DFT results

1. MoSeS (P-6m2), Mn on Mo's site, site 1d at 1/3 2/3 0.5: r2SCAN+rVV10 with HSE06 band edges number of unpaired spins in charge state +1 0.00, number of unpaired spins in charge state 0 1
2. Sr3V1.5P0.5O8 (R-3m), disordered solid solution: DFT-HSE06 separation between the VBM and the conduction-band edge close to wave vector (0.38, 0, 1.13) 5.44 eV, energy gap to the conduction band edge at the Γ point 5.57 eV
3. La5B2N6 (C2/m): DFT-r2SCAN atomic volume 15.6 A^3/atom [measured: volume 15.60 Å³/atom (diffraction)]
4. K2GeF6 (potassium germanium fluoride) (P-3m1), (0001) facet, outermost layer K, subsurface 3 F: DFT-r2SCAN outward relaxation of surface K atoms relative to the slab center -0.19 Å
5. DyPtSb (F-43m), (110) surface, ending in DyPtSb over DyPtSb: DFT-r2SCAN outward relaxation of surface Dy atoms relative to the slab center -0.03 Å, outward relaxation of surface Pt atoms relative to the slab center -0.22 Å, outward relaxation of surface Sb atoms relative to the slab center 0.14 Å
6. GaN (gallium mononitride), lithium–carbon defect pair (LiGa–CN): DFT-r2SCAN (remark: C_N–Li_Ga(+3) can rearrange into a lower defect; C_N–Li_Ga can rearrange into a lower defect) metastable transition level ε(4+/3+) measured from the VBM -0.53 eV, metastable transition level ε(3+/2+) measured from the VBM 1.00 eV
7. (110)-oriented K2NaInSb2 surface (Cmce), outermost layer K, subsurface Sb and Na: r2SCAN+rVV10 calculated forbidden gap width at the crystal surface 1.08 eV
8. (001)-oriented Al2SbAs surface (P-4m2), outermost layer half a layer of Al, subsurface As, from the bulk band edges: DFT-HSE06 ionization potential (IP) 5.49 eV
9. (100)-oriented cubic double perovskite Ba2CaMoO6 surface, outermost layer CaMoO4, subsurface O, from the bulk band edges: DFT-HSE06 electron affinity 2.87 eV
10. (10-11)-oriented MgB9N surface (R-3m), outermost layer 3 B, subsurface B: DFT-r2SCAN outward relaxation of surface B atoms relative to the slab center -0.26 Å
11. AuGeP (C2), (100) surface, ending in P over Ge, from the bulk band edges: DFT-r2SCAN electron affinity 4.67 eV
12. perovskite potassium trifluoromagnesate (Pm-3m), magnesium self-interstitial (Mg_i), at the allowed chemical potentials that minimize its formation energy: r2SCAN with HSE06 band edges (remark: further charges may be stable) formation energy at the VBM for charge state +2 -8.54 eV, formation energy at the VBM for charge state +1 -1.22 eV, formation energy at the VBM for charge state 0 7.43 eV
13. Ge4Se3S (P-1), Ga on Ge's site, site 2i at 0.24 0.87 0.38: r2SCAN+rVV10 with HSE06 band edges transition level ε(1+/0) measured from the VBM 0.31 eV, transition level ε(1+/0) measured down from the CBM 1.15 eV, transition level ε(0/1-) measured from the VBM 0.45 eV, transition level ε(0/1-) measured down from the CBM 1.00 eV
14. TmPdGa2 (Cmcm), (010) surface, ending in Pd over 2 Ga: DFT-r2SCAN E_surf 1.28 J/m²
15. LuYO2(O2) (Cm), (100) facet, outermost layer O, subsurface O and Y, from the bulk band edges: DFT-r2SCAN ionization potential (IP) 6.35 eV
16. CaAlO(BO3) (Ccc2), substitutional lanthanum impurity at the calcium site (LaCa), at the allowed chemical potentials that minimize its formation energy: r2SCAN with HSE06 band edges (remark: further charges may be stable) formation energy at the VBM for charge state +1 -3.78 eV